Crystal  Space group  Functional  Remark  Result  experiment
Pd₅Ga₂Sn  I4/mcm, no. 140  r2SCAN meta-GGA  -  ⟨V_Bader⟩(Pd) 17.0 Å³; ⟨V_Bader⟩(Ga) 11.7 Å³; ⟨V_Bader⟩(Sn) 16.3 Å³  -
Ca₂Mg₄Zn  R3̄m, no. 166  r2SCAN meta-GGA  -  principal component of the electric field gradient at the calcium site 0.76 ×10²¹ V/m²; calcium electric field gradient (EFG) asymmetry parameter 0.00; magnitude of C_Q(Ca) 0.752 MHz; highest Ca NQR frequency 0.161 MHz; principal component of the electric field gradient at the zinc site -0.28 ×10²¹ V/m²; zinc electric field gradient (EFG) asymmetry parameter 0.00  -
Ni₂RuIr  I4̄m2, no. 119  r2SCAN meta-GGA  -  ρλ along the worst axis 14.7 ×10⁻¹⁶ Ω m²  -
Rb₂CuAuS₂  C2/m, no. 12  r2SCAN+rVV10  -  44 component of the elastic stiffness tensor in Voigt notation 7.8 GPa; 55 component of the elastic stiffness tensor in Voigt notation 7.6 GPa; 66 component of the elastic stiffness tensor in Voigt notation 3.3 GPa; 15 component of the elastic stiffness tensor in Voigt notation 2.0 GPa; 25 component of the elastic stiffness tensor in Voigt notation 0.0 GPa; 35 component of the elastic stiffness tensor in Voigt notation -1.0 GPa  -
TiCoIn  P-62m  r2SCAN meta-GGA  -  mean Bader effective charge Q_B of Ti 1.27 e; mean Bader effective charge Q_B of Co -0.99 e; mean Bader effective charge Q_B of In -0.29 e  -
RbAgI₄  C2/m, no. 12  r2SCAN+rVV10  -  nearest-neighbour Ag–I distance 2.71 Å; minimum I–I interatomic distance 2.81 Å; nearest-neighbour Rb–I distance 3.60 Å  -
C6H4Cl3N  P21  r2SCAN+rVV10  -  n-type DOS effective mass 7.9 m_0; electron effective density of states (Nc) at room temperature 5.6e+20 per cm³; energy of the next conduction band above the lowest one 0.00 eV; valence-band hole effective mass 38 m_0; DOS effective mass m*_DOS (holes) 12 m_0; effective density of states in the valence band at room temperature 1.1e+21 per cm³  -
Ti₂NbV₂B₆  Cmmm, no. 65  r2SCAN meta-GGA  -  C_abs/V of a small sphere in water (400–700 nm) 12 μm²/μm³; C_abs/V of a small sphere in water (700–1350 nm) 4.6 μm²/μm³  -
ZrTiMoPt  F-43m  r2SCAN meta-GGA  -  Pt 5d PDOS per atom integrated over occupied states 8.8; occupied Pt 5d band centre relative to E_F -4.55 eV  -
Mn₂NiGaN  P4/mmm, no. 123  r2SCAN meta-GGA  metallic, and in good metals electrons carry most of the heat  ratio of bulk modulus to shear modulus 2.26; longitudinal acoustic velocity 5.67 km/s; transverse elastic wave velocity v_t 2.99 km/s; mean sound velocity v_m 3.34 km/s; T_Debye 438 K; minimum lattice thermal conductivity κ_min 1.3 W/(m·K)  -
C₁₈H₁₄N₂O₄  P1̄, no. 2  r2SCAN+rVV10  -  V/N 9 Å3/atom  volume 9.52 Å³/atom (100 K, diffraction)
Rb₂CaCdSb₂  Ibam, no. 72  r2SCAN + spin-orbit coupling  -  r²SCAN energy gap with spin-orbit interaction 1.35 eV  -
Zr₄SnC₂  Cmcm, no. 63  r2SCAN meta-GGA  -  DOS at the Fermi level (SOC included) 0.39 per eV per atom  -
TiCoRhGe  F4̄3m, no. 216  r2SCAN meta-GGA  -  ε_1 at 633 nm 28; ε″(633 nm) 16  -
YRu₂GeP  I4mm, no. 107  r2SCAN meta-GGA  -  ε_2^inter(0.5 eV) 16; ε_2^inter(0.75 eV) 24; ε_2^inter(1 eV) 25; ε_2^inter(1.25 eV) 11; ε_2^inter(1.5 eV) 9.9; ε_2^inter(2 eV) 13  -
LaPdSi₃  P2/m, no. 10  r2SCAN meta-GGA  -  Si 3p PDOS per atom integrated over occupied states 2.8; occupied Si 3p band centre relative to E_F -3.34 eV  -